Formula, Space group, System, Functional, Result, measured
pyrochlore Cd₂Os₂O₇, -, -, DFT-r2SCAN, volume 12.1 Å³ per atom, -
NbBr₄, "C2/m, no. 12", -, PBE+D3, magnetization M 0.00 μB/atom, -
ZnSO₄, "P1̄, no. 2", -, DD-r2SCANH with spin-orbit coupling, calculated band-gap energy 10.72 eV, -
Ni2TaGa, Fm-3m, -, DFT-r2SCAN, volume 13.0 Å³ per atom, volume 13.05 Å³/atom (diffraction)
TiHg, P4/mmm, no spin, DFT-r2SCAN, K0 121 GPa, -
tetragonal TlInTe₂, -, -, DFT-r2SCAN, mass density 6.99 g/cm³; E_compound − E_competing phases -76 meV atom⁻¹, -
Cd₃Te₂Cl₂, "I2₁3, no. 199", -, r2SCAN+rVV10, magnetization M 0.00 μB/atom, -
B2AsP, Pna21, -, DFT-r2SCAN, mass density 4.19 g/cm³; E_compound − E_competing phases 28 meV atom⁻¹; energy of cohesion 4.94 eV per atom, -